Computed values

| Compound | Space group | Case | Theory | Remark | Atomic volume [Å³/atom] | experimental value |
|---|---|---|---|---|---|---|
| AlSbSiSe | P3m1 | - | PBEsol+D3(BJ) | - | 25.0 | - |
| Sc2TeS | R3m | - | DFT (PBEsol) | - | 20.3 | - |
| scheelite-type barium tungstate | I41/a | pressurized to 1.5 GPa | DFT (PBEsol) | - | 16.1 | - |
| Zr3TaC4 | Pm-3m | - | r2SCAN meta-GGA | - | 12.5 | - |
| Al3Cu2Sr | P6/mmm | - | AM05 | - | 17.7 | - |
| FeNi2Te4 | C2/m | +1% biaxial strain in the (001) plane | r²SCAN+rVV10 | - | 19.9 | - |
| Zn3Li2 | P-3m1 | - | SOGGA | - | 15.1 | - |
| L12 Cu3Al | - | - | rVV10 | - | 12.7 | - |
| MgBa | Fd-3m | - | HISS+SOC | - | 36.9 | - |
| ordered Cd0.75Zn0.25Te | Amm2 | - | PET-OMat-S+D3(BJ) (machine-learned potential) | - | 33.0 | - |
| AgPd3 | I4/mmm | - | DFT (PBEsol) | - | 15.0 | - |
| Ag2NaPd3O6 | P2/m | - | SevenNet-0 (machine-learned potential) | - | 14.1 | - |
| ZnIrLa | P-6m2 | - | DFT-LDA | - | 20.8 | - |
| SnPdYLi | F-43m | - | PET-OMat-S (machine-learned potential) | - | 19.2 | - |
| ordered ZnSn0.5Si0.5N2 | I-4 | -1% (001) biaxial strain | r2SCAN meta-GGA | - | 11.7 | - |
| Nb2VTiO8 | Immm | - | r2SCAN meta-GGA | - | 11.1 | - |
| Al7Ru | Pmmm | - | PET-OMAD-S (machine-learned potential) | - | 15.2 | - |
| Al4PN2Sb | P-4m2 | - | r²SCAN-L | - | 16.0 | - |
| PbSiC | Cm | - | HISS+SOC | - | 22.4 | - |
| zirconium silicate (ZrSiO4) | I-4m2 | - | SevenNet-l3i5 (machine-learned potential) | - | 11.9 | ZrSiO4 (I41/amd): volume = 10.86 Å³/atom (diffraction) |
| MnO | Cmc21 | -2% biaxial strain in the (001) plane | DFT (PBEsol) | doubtful: it relaxed to a cell whose proportions differ from the given one's by over 8% | 11.7 | unstrained MnO (Fm-3m): volume = 10.98 Å³/atom (diffraction) |
| YLaNa2Se4 | P2/m | - | MACE-MPA-0 (machine-learned potential) | - | 27.8 | - |
| HgAu2SiS3Te | Cm | +0.75% (001) biaxial strain | DFT (PBEsol) | - | 23.7 | - |
| Hg2As3P | Pc | - | r2SCAN meta-GGA | - | 26.4 | - |